Computed values

Task: estimate the r2SCAN+U result for W2BaO6 [C2/m] (remark: without scattering by spins).
Answer: lattice thermal conductivity along a at 300 K by the Boltzmann equation in r2SCAN+U 4.01 W/(m K), lattice thermal conductivity along b at 300 K by the Boltzmann equation in r2SCAN+U 4.38 W/(m K), lattice thermal conductivity along c at 300 K by the Boltzmann equation in r2SCAN+U 2.21 W/(m K), lattice thermal conductivity in its best direction at 300 K by the Boltzmann equation in r2SCAN+U 4.38 W/(m K) and mean lattice thermal conductivity with one isotope of each element at 300 K by the Boltzmann equation in r2SCAN+U 3.55 W/(m K)

Task: estimate the r²SCAN result for Ni3Fe2 [I4/mmm].
Answer: ratio of the second-greatest to the greatest of the three principal plasma energies 1, share of sunlight that a flat surface absorbs 33 %, transmittance of daylight through a film 10 nm thick 17 %, plasmonic quality −ε1/ε2 at 633 nm 0.14, reflectance at 633 nm 61 % and contrast of the reflectance between polarisations at 633 nm 0 points

Task: estimate the Boltzmann equation in r2SCAN result for Sr4GeN4 [P21/c].
Answer: share of the lattice thermal conductivity that is tunnelling between modes at 300 K by the Boltzmann equation in r2SCAN 21.00 %, ratio of the best direction's lattice thermal conductivity to the worst's at 300 K by the Boltzmann equation in r2SCAN 1.49, lattice thermal conductivity in r2SCAN at 300 K in the worst direction 1.59 W/(m K), mean width of the phonons, as a share of their frequency, at 300 K by the Boltzmann equation in r2SCAN 2.70 % and mean lattice thermal conductivity at 300 K by the Boltzmann equation in r2SCAN 1.87 W/(m K)

Q: What does r²SCAN give for PtLaSi2 (1 3 1) [Cmcm]?
A: The work function is 3.77 eV.

Task: estimate the r²SCAN result for In2Ge2O7 [Fd-3m].
Answer: density-of-states mass of the electrons 0.23 mₑ, density-of-states mass of the holes 13.67 mₑ, electrons' least distance to the next band, among the states near their edge 3.26 eV, electron mass in the lightest direction 0.23 mₑ, electron mass in the heaviest direction 0.23 mₑ and distance from the electrons' edge to the other spin's 0.00 eV

Task: estimate the r2SCAN, harmonic result for Ba3O2Cl [P-3m1].
Answer: lowest optical phonon at Γ (negative if imaginary) by r2SCAN 60 cm⁻¹, highest phonon at Γ without the LO shift by r2SCAN 237 cm⁻¹, lowest phonon among the waves that double the cell (negative if imaginary) by r2SCAN 34 cm⁻¹, most imaginary phonon (negative, or 0 if there is none) by r2SCAN 0 cm⁻¹, top of the phonon spectrum by r2SCAN 261 cm⁻¹ and mean phonon frequency by r2SCAN 147 cm⁻¹

Q: What does r2SCANh give for HgMgTe2 [I-42d]?
A: The electronic permittivity is 7.21, the lowest optical vibration at Γ is 27 cm⁻¹ and the highest vibration at Γ, with the longitudinal shift is 266 cm⁻¹.

Q: What does Boltzmann transport with scattering in proportion to the density of states (r2SCAN's bands fitted to HSE06's, with spin-orbit coupling) give for chalcopyrite cadmium tin phosphide [I-42d] (temperature: 900, bands: hse06, doping: 19)?
A: The Seebeck coefficient with 10¹⁹ electrons per cm³ at 900 K, with scattering in proportion to the density of states is -97 μV/K and the Seebeck coefficient with 10¹⁹ holes per cm³ at 900 K, with scattering in proportion to the density of states is 356 μV/K.

Task: estimate the r²SCAN result for InZnBa3 [Pmc21] (remark: the magnetic order is undecided).
Answer: net magnetic moment 0.04 μB/atom

Task: estimate the r²SCAN result for InGeTe [R-3m].
Answer: volume 32.3 Å³/atom

Task: estimate the r²SCAN result for strontium orthostannate [Cmce].
Answer: electronic permittivity by r2SCAN 3.63

Q: What does HSE give for Cu2In2SeS3 [C2]?
A: The theoretical least direct gap is 1.12 eV.
Experimentally, CuInSe0.5S1.5 (alloy, I-42d) has a band gap of 1.33 eV (film, 295 K, optical transmission).